First-principles data

crystal & space group & case & theory & remark & volume [Å³/atom] & lab value \\
\hline
NbO-type MoN & - & - & DFT-r2SCAN & - & 11.4 & MoN (P63mc): volume 10.01 Å³/atom (diffraction) \\
orthorhombic CaMnO$_3$ & - & - & r2SCAN+U & - & 10.3 & - \\
La$_3$Ir$_{0.125}$Ta$_{0.875}$O$_7$ & Cmcm, no. 63 & random substitutional alloy & DFT-r2SCAN & The cell didn't keep the structure that is given, since the atoms of one kind of site moved 0.14 Å together, so its values are those of a distorted form & 15.0 & - \\
TiV$_7$O$_{12}$ & P1, no. 1 & - & DFT-r2SCAN & - & 10.0 & - \\
La$_2$Mo$_3$O$_{12}$ & P$\bar{4}$2$_1$m, no. 113 & - & DFT-r2SCAN & - & 19.0 & La2Mo3O12 (C2/c): volume 15.21 Å³/atom (diffraction) \\
GdGa$_{0.5}$Sc$_{0.5}$O$_3$ & Pnma, no. 62 & random substitutional alloy & DFT-r2SCAN & - & 11.9 & - \\
Mn$_4$SiO$_4$(TeO$_3$)Cl$_2$ & P2$_1$/m, no. 11 & - & r2SCAN+U+rVV10 & - & 14.6 & volume 14.83 Å³/atom (293 K, diffraction) \\
ZrTe$_{1.5}$Se$_{1.5}$ & P2$_1$/m, no. 11 & random substitutional alloy & r2SCAN+rVV10 & - & 27.4 & - \\